{"formula": "SrCaNBr", "sg": "P6₃mc, no. 186", "xc": "DFT (LDA)", "remark": "doubtful", "m_e* [mₑ]": 0.71}
{"formula": "NaFeO₆Br", "sg": "P312, no. 149", "case": "constrained to the NaFeO₆I lattice", "xc": "TASK", "magnetic moment [Bohr magnetons per atom]": 0.4}
{"formula": "Na₂Rh", "sg": "Fm3̄m, no. 225", "xc": "optPBE-vdW", "remark": "without LO-TO splitting", "highest phonon wavenumber at q = 0 (without LO–TO splitting) [cm^-1]": 162}
{"formula": "TlGe2Sb", "sg": "I-42d", "xc": "DFT-HSE06", "volume [Å³ per atom]": 30}
{"formula": "TiSi₃C₄", "sg": "Amm2, no. 38", "xc": "PBEsol on HSE06 bands+SOC", "μ_n (directional avg., T = 300 K) [cm²/Vs]": 649.9, "electron mobility along the stress direction at room temperature [cm²/Vs]": 503.8}
{"formula": "HfRhP", "sg": "F4̄3m, no. 216", "xc": "RPA@r²SCAN", "ΔE_f [eV per atom]": -1.0}
{"formula": "Heusler VRu₂Si", "case": "pressure: 10 GPa", "xc": "LAK", "remark": "not the ground state", "density of states within about 0.2 eV of the Fermi energy [states/eV per atom]": 0.523, "average Fermi velocity [10⁵ m/s]": 2.233, "degree of spin polarisation around E_F [%]": 99.46, "largest on-site spin moment [Bohr magnetons]": 1.040}
{"formula": "LaGaF₆", "sg": "Fm3̄m, no. 225", "xc": "DFT-HSE06", "computed band gap E_g [eV]": 8.9}
{"formula": "Be₂CdSe₂Te", "sg": "Cmc2₁, no. 36", "xc": "r²SCAN-L", "volume [Å³ per atom]": 22}
{"formula": "Ca₃Al₂Te₆", "sg": "R3, no. 146", "case": "-3% (0001) biaxial strain", "xc": "PET-OMAD-S (machine-learned potential)", "volume [Å³ per atom]": 35}
{"formula": "monoclinic AgCNS", "case": "sheared by +1.5% between the [010] and [100] axes", "xc": "DFT-PBEsol", "remark": "without LO-TO splitting", "highest phonon wavenumber at q = 0 (without LO–TO splitting) [cm^-1]": 2141, "measured": "unstrained AgCNS (C2/c): highest zone-centre phonon = 2150 cm⁻¹ (powder, Raman)"}
{"formula": "MnZnSe₂", "sg": "P4̄m2, no. 115", "xc": "r²SCAN+rVV10", "magnetic moment [Bohr magnetons per atom]": 0.0}
{"formula": "CaGeCl₄", "sg": "C2/m, no. 12", "xc": "DFT (LDA)", "computed band gap E_g [eV]": 2.8}
{"formula": "ordered In₀.₂₅Al₀.₇₅As₀.₇₅Sb₀.₂₅", "sg": "P3m1, no. 156", "xc": "DFT (LDA)", "directionally averaged hole effective mass (harmonic mean) [mₑ]": 0.184}
{"formula": "MoRu₂Ni", "sg": "P6̄m2, no. 187", "case": "pressure: 6 GPa", "xc": "DFT-PBEsol", "density of states within about 0.2 eV of the Fermi energy [states/eV per atom]": 1.274, "average Fermi velocity [10⁵ m/s]": 3.174, "polarization-averaged intraband plasma energy [eV]": 6.137, "in-plane Drude plasma frequency [eV]": 6.394, "Drude plasma energy ħω_p along the c axis [eV]": 5.588, "directionally averaged resistivity–mean free path product [10⁻¹⁶ Ω m²]": 5.566}
{"formula": "BiInSb₂Te₆", "sg": "Imm2, no. 44", "xc": "DFT-PBEsol", "remark": "doubtful", "density of states within about 0.2 eV of the Fermi energy [states/eV per atom]": 0.461}
{"formula": "Hf₂ZrS₆", "sg": "Cm, no. 8", "xc": "PET-MAD-S 1.6 (machine-learned potential)", "volume [Å³ per atom]": 23}
{"formula": "SrPdIrGe2", "sg": "I-4m2", "xc": "vdW-DF-cx", "density of states within about 0.2 eV of the Fermi energy [states/eV per atom]": 0.572}
{"formula": "WMo₂STe₃Se₂", "sg": "Cm, no. 8", "xc": "BEEF-vdW", "volume [Å³ per atom]": 25}
{"formula": "HgPbSnSe3", "sg": "P3m1", "xc": "DFT-r2SCAN", "volume [Å³ per atom]": 27}
{"formula": "CdGeTeO₆", "sg": "P312, no. 149", "xc": "DFT-r2SCAN", "ρ [g cm⁻³]": 6.301, "average nearest-neighbor distance ⟨d_NN⟩ [Å]": 1.950, "length of lattice vector a [Å]": 5.050, "lattice constant c [Å]": 4.876, "average of the 6 shortest interatomic distances from the Cd site [Å]": 2.328}
{"formula": "La6SbAs2Te3", "sg": "C2/m", "xc": "DFT (LDA)", "volume [Å³ per atom]": 31}
{"formula": "InSnSb", "sg": "P3m1", "case": "-0.75% uniaxial strain along [0001]", "xc": "OFR2", "volume [Å³ per atom]": 28}
{"formula": "Hf₂SnS₃Se₃", "sg": "P3m1, no. 156", "case": "+1.5% (0001) biaxial strain", "xc": "r²SCAN+D3(BJ)", "length of lattice vector a [Å]": 3.757, "lattice constant c [Å]": 18.02, "ρ [g cm⁻³]": 6.099, "average nearest-neighbor distance ⟨d_NN⟩ [Å]": 2.621, "shortest center-to-vertex distance in the S coordination polyhedron [Å]": 2.556, "distance from S to its farthest first-shell neighbor [Å]": 2.597}
{"formula": "Y4Bi3Sb", "sg": "Cmmm", "xc": "DFT-HSE06", "ΔE_f [eV per atom]": -1.2}
{"formula": "ordered Cd₀.₂₅Zn₀.₇₅S₀.₅Se₀.₅", "sg": "Amm2, no. 38", "xc": "DFT-PBEsol", "remark": "doubtful", "static dielectric constant ε_0": 10}
{"formula": "Nb₃MoS₈", "sg": "R3m, no. 160", "case": "+1.5% (0001) biaxial strain", "xc": "GFN1-xTB (tight binding)", "volume [Å³ per atom]": 17}
{"formula": "Mg₃Er", "sg": "Fm3̄m, no. 225", "xc": "SevenNet-0 (machine-learned potential)", "remark": "without LO-TO splitting", "highest phonon wavenumber at q = 0 (without LO–TO splitting) [cm^-1]": 189}
{"formula": "ordered Cd₀.₂₅Hg₀.₅Zn₀.₂₅S₀.₇₅Se₀.₂₅", "sg": "Pm, no. 6", "xc": "mBJ", "m_e* [mₑ]": 0.17}
{"formula": "RbSnSb", "sg": "R3m, no. 160", "xc": "DFT-PBEsol", "remark": "without LO-TO splitting", "highest phonon wavenumber at q = 0 (without LO–TO splitting) [cm^-1]": 172}
{"formula": "Fe₂Co₂PtNi", "sg": "P4/mmm, no. 123", "xc": "DFT-PBEsol", "incompressibility [GPa]": 225}
{"formula": "Ti₂N₂O", "sg": "I4/mmm, no. 139", "xc": "DFT-PBEsol", "remark": "doubtful", "m_e* [mₑ]": 0.23}